First-principles data

X1-lutetium monosilicate, -1.5% isotropic strain within the (001) plane by PET-OMat-S (machine-learned potential) -> V/N 12.1 A^3/atom; vs experimental value: unstrained Lu2SiO5 (P21/c): volume = 12.04 Å³/atom (diffraction)
CrPt2CoO4 (P-1), +2.4% isotropic strain within the (010) plane by PBEsol -> density of states within about 0.4 eV of the Fermi energy 0.319 states/eV per atom, largest single-site spin moment (m_max) 2.170 Bohr magnetons, mean in-plane stress (negative in compression) 9.707 GPa
β-lithium orthophosphate (Pmn21) by RPBE -> V/N 10.5 A^3/atom; vs experimental value: volume = 9.72 Å³/atom (diffraction)
wurtzite MgS (P63mc) by r2SCAN -> average electron effective mass 0.28 mₑ